First-principles data

15R-zinc sulphide in R3m, +1.5% isotropic strain within the (0001) plane by HSE06 (remark: doubtful: a label or description may not fit the structure that was computed) => calculated minimum vertical band gap 3.328 eV [experiment: unstrained ZnS (β, F-43m): band gap = 3.54 eV (300 K)]
lanthanum yttrium oxide in P3̄m1 by r2SCAN (remark: without LO-TO splitting) => highest phonon wavenumber at q = 0 (without LO–TO splitting) 550 cm⁻¹
Ba₃Sb₂O₈ in R3̄m, +2.4% isotropic strain within the (0001) plane by PET-OMat-S (machine-learned potential) => lowest zone-center optical phonon frequency (negative if imaginary) -78.28 cm⁻¹
Pt₂AlGaGe₂ in P4̄m2 by PET-MAD-S 1.6 (machine-learned potential) => highest phonon frequency at q = 0 for the cell used in the calculation 282.8 cm⁻¹, PtAlGe–PtGaGe mixing energy (F4̄3m endmembers as reference) 0.257 meV per atom
YScIn₂N₄ in C2/m by HSE06+BSE => refractive index at λ = 589 nm from the Bethe–Salpeter equation 3.051
GaAl₂As₂P in Cm by PET-OMat-S (machine-learned potential) => volume per atom 22.6 Å3/atom
PbAl2S4 in I422 by HSE06 => volume per atom 23.3 Å3/atom
NaLuO₂ in P6₃/mmc, at 4 gigapascals by WC => calculated minimum vertical band gap 3.629 eV
TiNbPt₆ in P4/mmm by r2SCAN => DOS near EF (about ±0.2 eV) 1.020 states/eV per atom
Sc2O2S in P63/mmc by r2SCAN => unit cell dimension a 3.537 Å, c 12.57 Å, ρ 3.755 g/cc, mean nearest-neighbour distance 2.231 Å [experiment: a = 3.52, c = 12.519 Å (diffraction)]
silicon carbide in P3m1, +3% strain along the [112̄0] axis, no transverse cell relaxation by GLLB-SC => calculated minimum vertical band gap 3.962 eV [experiment: unstrained SiC (3C, F-43m): smallest direct gap = 5.8 eV (X5v-X1c critical point transition, assigned with band calculation, reflectivity)]
ordered Mg₀.₇₅Zn₀.₂₅O in C2/m, +0.8% isotropic strain within the (010) plane by PBEsol => total energy per atom referenced to zero strain 1.095 meV per atom, mean in-plane normal stress in the tension-positive convention 2.829 GPa
Cd₂Hg₂ZnS₅ in I4̄m2, -1% isotropic strain within the (001) plane by HSE06 => strain along the (001) plane normal 1.349 %
AuAlO₂ in P6₃/mmc, in the unit cell of AuRhO₂ by HSE12s => calculated minimum vertical band gap 3.417 eV
Bi2Pd in Fm-3m by OFR2 => DOS near EF (about ±0.2 eV) 0.335 states/eV per atom, average Fermi velocity 8.216 10⁵ m/s
PtPd₂Au in P4/mmm, in the unit cell of PtPd₂Cu by PBEsol+DMFT => maximum dynamically screened moment of a d shell in the paramagnetic state 0.066 μ_B, max. instantaneous d moment 0.714 μ_B, mass enhancement factor 1.060
NaAg3ZrS4 in P-43m by PBEsol => direction-averaged hole mass mh (harmonic mean) 0.714 m0, G_Hill 14.57 GPa, E_VRH 38.93 GPa, elastic stiffness c11 72.22 GPa, elastic stiffness c12 23.34 GPa
ordered ScSb₀.₅P₀.₅ in P6₃/mmc by r2SCAN => intrinsic resistivity at 300 K 26.1 micro-ohm cm
Rh₂Cl₂I₃Br in P1 by rVV10 => average electron effective mass 0.97 m0
FeGeN2 in P63/mmc by PBEsol => DOS near EF (about ±0.2 eV) 0.415 states/eV per atom, spin polarization near the Fermi level -13.22 %, G_Hill 114.8 GPa, E_VRH 290.5 GPa, elastic stiffness c11 303.9 GPa, elastic stiffness c12 118.4 GPa
CdHgZn₃S₅ in R3m by PET-OMat-S+D3(BJ) (machine-learned potential) (remark: without LO-TO splitting) => highest phonon wavenumber at q = 0 (without LO–TO splitting) 342 cm⁻¹
KCd₂InSe₄ in I4̄2m, +3% biaxial strain parallel to (001), zero out-of-plane strain by MS0 (remark: doubtful: it relaxed to a cell whose proportions differ from the given one's by over 8%) => calculated minimum vertical band gap 0.939 eV
HgPbSe in P3m1 by r2SCAN (remark: without LO-TO splitting) => highest phonon wavenumber at q = 0 (without LO–TO splitting) 132 cm⁻¹
Ta3Au2 in I4/mmm by WC (remark: without LO-TO splitting) => highest phonon wavenumber at q = 0 (without LO–TO splitting) 184 cm⁻¹